ordered Ge0.75Si0.25 [#187], -1% strain applied along the [0001] axis by DFT (LDA) → volume per atom 21.7 Å³/atom
lanthanum silver tantalum oxide (LaAgTa2O7) [#119], -2% strain applied along the [110] axis by PET-OMat-S (machine-learned potential) → volume per atom 15.0 Å³/atom
K2Li8NbVO10 [#1] by DFT-PBEsol → volume per atom 10.6 Å³/atom
GeHf5N8 [#82] by PET-OMat-S (machine-learned potential) → volume per atom 14.7 Å³/atom
NiAg2 intermetallic [#71] by DFT-PBEsol → volume per atom 14.5 Å³/atom
rock-salt TaC, at 3 GPa by DFT-PBE → volume per atom 11.1 Å³/atom [expt.: TaC (Fm-3m) at ambient pressure: volume = 11.04 Å³/atom (diffraction)]
ScZnTlC2 [P-4m2], at 15 GPa by DFT-PBE → volume per atom 14.6 Å³/atom
CdSSe4 [#31], -1.6% strain applied along the [100] axis by r2SCAN+D3(BJ) → volume per atom 31.6 Å³/atom
zirconium vanadium nitride (ZrV4N5) [#166] by MACE-MPA-0 (machine-learned potential) → volume per atom 9.3 Å³/atom
rock-salt NbC [#225] by DFT (LDA) → volume per atom 10.8 Å³/atom [expt.: volume = 11.16 Å³/atom (diffraction)]
Cd2SiO4 [I4/mmm] by MACE-MPA-0 (machine-learned potential) → volume per atom 10.9 Å³/atom
Sr2ScMnO5F [#47] by DFT-PBEsol (remark: not the ground state) → volume per atom 12.2 Å³/atom
Ca2ZrTiO4S2 [#107] by DFT (LDA) → volume per atom 15.7 Å³/atom
tin telluride (SnTe2) [#227] by DFT-PBEsol → volume per atom 30.3 Å³/atom
ferroelectric orthorhombic HfO2, -1% strain applied along the [100] axis by PET-OMAD-S (machine-learned potential) → volume per atom 10.9 Å³/atom [expt.: unstrained HfO2 (P21/c): volume = 11.53 Å³/atom (diffraction)]
Nb5C6 [P63/mcm] by DFT-PBEsol → volume per atom 11.7 Å³/atom